With DFT-HSE06, we obtain for Ga2Se2Te (space group I41md) ((110) plane strained biaxially by -1.5%) a theoretical band gap of 2.6 eV.
With HSE06+D3(BJ), we obtain for Sn3ZrSSe7 (space group P3m1) a theoretical band gap of 0.9 eV.
With DFT-HSE06, we obtain for InNaCs2I4 (space group P2/m) a theoretical band gap of 3.4 eV.
With HSE12s, we obtain for CuSrSi (space group P4/nmm) a theoretical band gap of 0.0 eV.
Calculations on Ru3Ti2Nb (space group P4/mmm) with DFT (LDA) yield a theoretical band gap of 0.0 eV.
Calculations on MoGeSi (space group Imm2) (lattice fixed to that of TiGeSi) with DFT-HSE06 yield a theoretical band gap of 0.0 eV.
With DFT-HSE06, we obtain for half-Heusler PtScSb a theoretical band gap of 0.9 eV.
Calculations on Pt2Co (space group C2/m) with PBEsol+DMFT yield a theoretical band gap of 0.0 eV.
Calculations on InNaS2 (space group P-3m1) with DFT-r2SCAN yield a theoretical band gap of 2.5 eV. When InNaS2 (R-3m) is measured, the band gap is 2.3 eV.
Calculations on montroydite (HgO) (space group Pnma) with B3PW91 yield a theoretical band gap of 2.8 eV. Measurements on it find a band gap of 1.9 eV (powder).
With DD-RSH-CAM, we obtain for Mg2SiO4 (space group P-3m1) (+1% biaxial strain in the (0001) plane) a theoretical band gap of 9.1 eV. As measured, unstrained Mg2SiO4 (forsterite, Pnma) has a band gap of 8.4 eV (single crystal).
Calculations on AgInTe2 (space group I-42d) with DFT-HSE06 yield a theoretical band gap of 1.0 eV. As measured, it has a band gap of 0.96 eV (chalcopyrite).
Calculations on AgCo2La (space group P4/mmm) with HSE12s yield a theoretical band gap of 0.0 eV.
With HSE06+D3(BJ), we obtain for NbHf2Se2Te4 (space group P3m1) a theoretical band gap of 0.0 eV.
Calculations on Sn2ZnCdAs4 (space group I-4) (at 1.5 gigapascals) with PBE0-1/3 yield a theoretical band gap of 1.7 eV.
Calculations on AlNiZr (space group P63/mmc) with DFT-HSE06 yield a theoretical band gap of 0.0 eV.
Calculations on ZnHf2La (space group P4/mmm) with MS-PBEl yield a theoretical band gap of 0.0 eV.
With DFT-PBEsol, we obtain for Bi2CdSrCs2 (space group P-4m2) a theoretical band gap of 0.3 eV.
Calculations on ZnNa2SiS2Se2 (space group Fmm2) (under biaxial strain of +2.4% in the (010) plane, other dimensions fixed) with SCAN+rVV10 yield a theoretical band gap of 1.4 eV.
Calculations on Cd3S2Te (space group R3m) with HISS yield a theoretical band gap of 1.2 eV.
With rVV10, we obtain for ZnPSeS2 (space group C2/m) a theoretical band gap of 1.3 eV.
Calculations on ordered MgS0.2Se0.8 (space group I4/mmm) with DFT-HSE06 yield a theoretical band gap of 2.8 eV.
With LDA (VWN), we obtain for cadmium thioaluminate (CdAl2S4) (space group P-42m) (lattice fixed to that of MgAl2S4) a theoretical band gap of 2.3 eV. Experimentally, unstrained CdAl2S4 (I-4) has a band gap of 3.82 eV (single crystal, 295 K, transmittance and reflectance).
With mBEEF, we obtain for perovskite bismuth indate (space group Pna21) a theoretical band gap of 3.4 eV.
Calculations on calcium telluride (CaTe) (space group Pmmn) with DD-RSH-CAM yield a theoretical band gap of 4.4 eV. Experimentally, CaTe (Fm-3m) has an optical gap of 4.1 eV.
With rVV10, we obtain for germanium monoselenide (GeSe) (space group P21/m) (lattice fixed to that of SnSe) a theoretical band gap of 0.8 eV. Experimentally, unstrained GeSe (orthorhombic, Pnma) has a band gap of 1.16 eV.
Calculations on oxygen (O) (space group Cmme) with HSE06+D3 yield a theoretical band gap of 2.1 eV.
With TM, we obtain for Au4TeSe5 (space group I4/m) (on the lattice of Ag4TeSe5) a theoretical band gap of 0.0 eV.
With DFT-HSE06, we obtain for YPr2K3S6 (space group C2/m) a theoretical band gap of 2.7 eV.
Calculations on AgBSe2 (space group Cc) with v2-sregTM yield a theoretical band gap of 1.2 eV.
Calculations on InHg2CuTeS3 (space group P1) with r2SCAN+SOC (remark: doubtful: the gap is so narrow that the bands may be crossed or inverted) yield a theoretical band gap of 0.0 eV.
With DD-RSH-CAM, we obtain for ordered Mg0.5Zn0.5Te (space group P-4m2) a theoretical band gap of 2.8 eV.